[MACE-MPA-0+D3(BJ) (machine-learned potential)] tetragonal CeIN in P4/nmm: bulk elastic modulus = 36 GPa
[PBEsol] rhombohedral Al2BGa2P5 in R3m: bulk elastic modulus = 93 GPa
[SOGGA] tetragonal LuTi2InC (lutetium titanium indium carbide) in P4/mmm: bulk elastic modulus = 133 GPa
[HISS] TiMnRhPb in F-43m: bulk elastic modulus = 190 GPa
[PET-OMat-S (machine-learned potential)] monoclinic TaTi3C2 (tantalum titanium carbide) in Pm: bulk elastic modulus = 155 GPa
[BEEF-vdW] cubic LiZrRhSi (lithium zirconium rhodium silicide) in F-43m: bulk elastic modulus = 145 GPa
[PET-OMat-S (machine-learned potential)] orthorhombic intermetallic Ni5In in Cmmm: bulk elastic modulus = 169 GPa
[SevenNet-l3i5 (machine-learned potential)] CdPbTeO6 in P312: bulk elastic modulus = 95 GPa
[PBEsol] tetragonal CaAg2S4 (calcium silver sulfide) in I4_1/a: bulk elastic modulus = 56 GPa
[PBEsol] Hf2ZrMoN4 in Pmmm: bulk elastic modulus = 292 GPa
[HSE06] cubic intermetallic CaLaPdZn in F-43m: bulk elastic modulus = 51 GPa
[PET-MAD-S 1.6 (machine-learned potential)] monoclinic MgZn2Se3 (magnesium zinc selenide) in Cm: bulk elastic modulus = 56 GPa
[MACE-MPA-0 (machine-learned potential)] hexagonal CMo2P in P6_3/mmc: bulk elastic modulus = 284 GPa
[CAM-B3LYP] BaSr2ZnSi2O8 in P-3m1: bulk elastic modulus = 113 GPa
[PET-OMat-S (machine-learned potential)] BaIr2Sb2 in I4/mmm: bulk elastic modulus = 59 GPa
[HSE06] cubic intermetallic ScRuNiIn in F-43m: bulk elastic modulus = 152 GPa
[PBEsol] K2TeO3 in P321: bulk elastic modulus = 25 GPa
[PBEsol] NbTaW in Imma: bulk elastic modulus = 226 GPa
[CHGNet 0.3.0 (machine-learned potential)] NiNb2O6 in C2/m: bulk elastic modulus = 90 GPa
[PBEsol] rhombohedral Sc6YBiO12 (scandium yttrium bismuth oxide) in R-3: bulk elastic modulus = 155 GPa
[r2SCAN] monoclinic AgGaO2 (silver gallium oxide) in C2/m: bulk elastic modulus = 161 GPa [observed: AgGaO2 (3-layer polytype, R-3m): bulk modulus = 169 GPa (powder, synchrotron XRD to 9.7 GPa)]
[HSE06] tetragonal CLaMo2Si2 in P4/mmm: bulk elastic modulus = 184 GPa
[PET-OMat-S (machine-learned potential)] orthorhombic CdCu2S2SnTe2 in Fmm2: bulk elastic modulus = 51 GPa
[r2SCAN] rhombohedral intermetallic Sc2Ru3Pt in R-3m: bulk elastic modulus = 202 GPa